Simulation summary

In$_{4}$GaAl$_{2}$Sb$_{7}$ in R3m by MACE-MPA-0 (machine-learned potential) (remark: without LO-TO splitting) => maximum zone-center phonon frequency (no LO-TO splitting) 282 cm^-1
SrHfO3 in Pnma, +2.4% biaxial strain in the (001) plane by DFT (PBEsol) => average in-plane stress (σ$_{xx}$ + σ$_{yy}$)/2 (tensile > 0) 6.602 GPa
PdPt3Ge2Si2 in Pm by LAK (remark: doubtful: it includes the strain energy of another functional's geometry) => ΔE$_{f}$ -0.44 eV/atom
tetragonal PbTiO$_{3}$ in P4mm, +1.5% isotropic strain within the (100) plane by DFT (PBEsol) => lattice parameter c 4.273 Å, D$_{calc}$ 7.814 g cm⁻³, mean nearest-neighbour (NN) spacing 1.993 Å, smallest first-neighbour distance of titanium 1.763 Å, longest Ti–neighbour distance in the first coordination sphere 2.000 Å; vs lab value: unstrained PbTiO3 (tetragonal perovskite, P4mm): a = 3.904, c = 4.152 Å (300 K); unstrained PbTiO3 (tetragonal, P4mm): density 7.94 g/cm³ (calculated from crystal structure)
ordered Cd$_{0.8}$Hg$_{0.2}$Te in R3m by r2SCAN+rVV10 => hole effective mass (harmonic mean over directions) 0.145 m₀
SiPBr in Ima2, +1% uniaxial strain along [001] by HSE06@PBE => calculated bandgap energy 1.65 eV
LiGdOS in P4/nmm, ε$_{biax}$ = +1% in the (001) plane, all other strains zero by DFT (PBE) => magnetic moment per atom 1.75 μ_B/atom
LaPd$_{2}$As$_{2}$ in P4/mmm by DFT (r2SCAN) => electronic density of states near the Fermi level (within about 0.2 eV) 0.336 states/eV per atom
NiB in P6$_{3}$/mmc, +2% isotropic strain within the (0001) plane by DFT (PBEsol) (remark: without LO-TO splitting) => maximum zone-center phonon frequency (no LO-TO splitting) 1131 cm^-1
Sn$_{3}$Ge$_{4}$S$_{7}$ in C2/m by PET-OMat-S (machine-learned potential) => Voigt–Reuss–Hill shear modulus 30.83 GPa, Hill Young's modulus E$_{H}$ 75.30 GPa, Poisson's ratio (Voigt–Reuss–Hill average) 0.221, polycrystalline longitudinal elastic wave velocity v$_{l}$ 4.310 km/s, aggregate shear-wave velocity V$_{S}$ 2.579 km/s, Θ$_{D}$ (elastic) 301.9 K
Li$_{2}$ClF in P4/mmm, uniaxial [100] strain of +3% by PET-OMAD-S (machine-learned potential) => V/N 12.9 Å^3/atom
Dy3Ni2Cd9 in Immm by DFT (PBE) => V/N 21.9 Å^3/atom